First-principles data

Cu2 O4 Sc1 Y1 (space group P-3m1) by r2SCAN+D3(BJ)-ATM -> volume 13.9 A^3/atom
Al4 Cd3 Mg4 Zn1 (space group P-43m) by DFT-PBEsol -> volume 21.3 A^3/atom
Mo4 Ta1 W1 (space group Cmmm) by HSE12s -> volume 15.8 A^3/atom
Ruddlesden-Popper strontium orthotitanate, +1.5% biaxial strain in the (110) plane by DFT-PBEsol -> volume 13.7 A^3/atom [measured: unstrained Sr2TiO4 (I4/mmm): volume = 13.58 Å³/atom (diffraction)]